Computed values

compound & symmetry & case & theory & theoretical band-gap energy [eV] & experiment \\
\hline
YGaSc2Al2N6 & C2 & - & DFT-PBE & 1.22 & - \\
KHgAs (potassium mercury arsenide) & P6$_3$/mmc, #194 & - & DFT-PBEsol & 0.00 & band gap = 0.14 eV (single crystal, thermal activation fit of resistivity) \\
LiAlO2 & P41212 & (001) surface, 6.3 Å film & DFT-PBEsol & 3.86 & - \\
LaAgO$_2$ (lanthanum silver oxide) & R$\bar{3}$m, #166 & (11$\bar{2}$0) facet, 7.6 Å thick film & HSE06@PBE & 3.86 & - \\
Ge$_2$MgN$_8$Sn$_2$Zn$_3$ & P1, #1 & - & HSE06@PBE & 2.13 & - \\
rock salt cadmium(II) selenide & - & (0 0 1) facet, 17.2 Å thick film & DFT-PBEsol & 0.00 & bulk CdSe (hexagonal, P63mc): band gap = 1.74 eV \\
GeN$_4$O$_2$Si$_3$ & P1, #1 & - & DFT-PBEsol & 4.19 & - \\
GaAlS$_3$ (gallium aluminum sulfide) & C2/m, #12 & (1 0 0) facet, 22.7 Å thick film & DFT-PBE & 1.39 & - \\
AlNbO4 & Pbcn & (010) surface, 11.3 Å film & DFT-PBEsol & 2.75 & - \\
Ta2Mo2Se5S3 & - & sheet & DFT-r2SCAN & 0.00 & - \\
HfNbC$_2$ (hafnium niobium carbide) & P$\bar{6}$m2, #187 & (11$\bar{2}$0) facet, 8.0 Å thick film & DFT-PBEsol & 0.00 & - \\
BaBrCuO$_2$Sr & R3m, #160 & - & DFT-HSE06 & 4.08 & - \\